Computed values

1T-NbSe2 [P-3m1] by HSE06+D3(BJ) → volume 19.9 Å³/atom; vs experimental value: NbSe2 (P-6m2): volume 21.56 Å³/atom (diffraction)
BaMg2As2 [I4/mmm] by PET-MAD-S 1.6 (machine-learned potential) → volume 26.0 Å³/atom
CaZn2SSe2 [I-4m2] by PBEsol+D3(BJ) → volume 23.9 Å³/atom
cubic CsYbCl3 by r2SCAN → volume 31.7 Å³/atom